DFT results

| crystal | space group | case | method | result | expt. |
|---|---|---|---|---|---|
| ordered TiPtSi₀.₅Ge₀.₅ | No. 11 | at 8 GPa | r2SCAN | unit cell dimension a 6.289 Å; unit-cell edge length b 3.780 Å; c 7.369 Å; D_calc 11.12 g/cm^3; avg. NN distance r_NN 2.452 Å; mean Pt-site bond distance (CN = 12) 2.747 Å | - |
| ordered Cu₂Zn₀.₅Cd₀.₅SiS₂Se₂ | No. 1 | +0.5% uniaxial strain along [010] | r2SCAN | unit cell dimension a 6.578 Å; unit-cell edge length b 6.664 Å; c 7.737 Å; D_calc 4.813 g/cm^3; avg. NN distance r_NN 2.260 Å; minimum distance from S to its nearest neighbors 2.139 Å | - |
| Cu₆Ag₆RuCo₃ | No. 6 | +0.5% uniaxial strain along [100] | PBEsol | unit cell dimension a 4.661 Å; unit-cell edge length b 2.652 Å; c 17.48 Å; D_calc 10.08 g/cm^3; avg. NN distance r_NN 2.597 Å; minimum distance from Ag to its nearest neighbors 2.652 Å | - |
| wolframite-type NbFeO₄ | - | +1% biaxial strain in the (001) plane | r2SCAN | unit cell dimension a 4.706 Å; unit-cell edge length b 5.686 Å; c 4.937 Å; D_calc 5.348 g/cm^3; avg. NN distance r_NN 1.923 Å; minimum distance from Nb to its nearest neighbors 1.886 Å | NbFeO4 (monoclinic, ordered wolframite type, P2/c): a = 4.65, b = 5.616, c = 4.996 Å (powder, 300 K, XRD Rietveld refinement, on the paper's own axes) |
| B₂S₂O₉ | No. 5 | +1.5% biaxial strain in the (001) plane | HSE06+D3 | unit cell dimension a 7.887 Å; unit-cell edge length b 4.253 Å; c 8.579 Å; D_calc 2.658 g/cm^3; avg. NN distance r_NN 1.436 Å; minimum distance from O to its nearest neighbors 1.375 Å | B2S2O9 (C2): a = 7.76, b = 4.166, c = 8.613 Å (quoted from Logemann and Wickleder, on the paper's own axes) |
| BiAs₃Se₆ | No. 11 | +1.5% biaxial strain in the (001) plane | HSE06 | unit cell dimension a 11.91 Å; unit-cell edge length b 3.887 Å; c 12.43 Å; D_calc 5.576 g/cm^3; avg. NN distance r_NN 2.520 Å; minimum distance from Bi to its nearest neighbors 2.755 Å | - |
| ZrY₃O | No. 221 | - | r2SCAN | unit cell dimension a 4.844 Å; D_calc 5.463 g/cm^3; avg. NN distance r_NN 2.623 Å | - |
| Ti₅Te₄ | No. 87 | - | r2SCAN | unit cell dimension a 10.20 Å; c 3.757 Å; D_calc 6.374 g/cm^3; avg. NN distance r_NN 2.797 Å; minimum distance from Te to its nearest neighbors 2.784 Å; maximum first-shell bond length around tellurium 2.901 Å | a = 10.16, c = 3.77 Å (Te4Ti5 type) |
| CuCs₅O₂Te | No. 123 | - | r2SCAN | unit cell dimension a 5.983 Å; c 9.571 Å; D_calc 4.303 g/cm^3; avg. NN distance r_NN 2.712 Å | - |
| Au2GeSe3 | Cmc21 | +1.5% biaxial strain in the (100) plane | r2SCAN+D3(BJ) | unit cell dimension a 11.49 Å; unit-cell edge length b 8.358 Å; c 6.449 Å; D_calc 7.542 g/cm^3; avg. NN distance r_NN 2.394 Å; minimum distance from Au to its nearest neighbors 2.436 Å | - |
| C10H8Br2Cl2N2Pt | P-1 | at 2 GPa | r2SCAN+D3(BJ) | unit cell dimension a 3.682 Å; unit-cell edge length b 8.162 Å; c 9.950 Å; D_calc 3.338 g/cm^3; avg. NN distance r_NN 1.324 Å; minimum distance from C to its nearest neighbors 1.079 Å | - |
| AuGe₄GaSb₄ | No. 3 | at 3 GPa | PBEsol | unit cell dimension a 6.236 Å; unit-cell edge length b 6.000 Å; c 6.138 Å; D_calc 8.046 g/cm^3; avg. NN distance r_NN 2.670 Å; mean Ga-site bond distance (CN = 8) 2.804 Å | - |
| CrAg₂S₂F | No. 164 | spins parallel | PBEsol | unit cell dimension a 3.495 Å; c 8.906 Å; D_calc 6.183 g/cm^3; avg. NN distance r_NN 2.439 Å | - |
| Al₆PtCoNb₄ | No. 164 | -1.6% biaxial strain in the (0001) plane | r2SCAN | unit cell dimension a 5.073 Å; c 7.967 Å; D_calc 7.364 g/cm^3; avg. NN distance r_NN 2.579 Å; minimum distance from Al to its nearest neighbors 2.423 Å; maximum first-shell bond length around aluminum 2.996 Å | - |
| UCoAl | P-62m | +2.25% biaxial strain in the (0001) plane | PBEsol | unit cell dimension a 6.586 Å; c 3.899 Å; D_calc 11.02 g/cm^3; avg. NN distance r_NN 2.603 Å; minimum distance from Al to its nearest neighbors 2.490 Å; maximum first-shell bond length around aluminum 3.109 Å | unstrained UCoAl (Fe2P type, P-62m): a = 6.686 Å |
| Hg2Zn3Te5 | I-4m2 | -3% biaxial strain in the (001) plane | r2SCAN | unit cell dimension a 4.304 Å; c 32.83 Å; D_calc 6.747 g/cm^3; avg. NN distance r_NN 2.689 Å; minimum distance from Te to its nearest neighbors 2.634 Å; maximum first-shell bond length around tellurium 2.813 Å | - |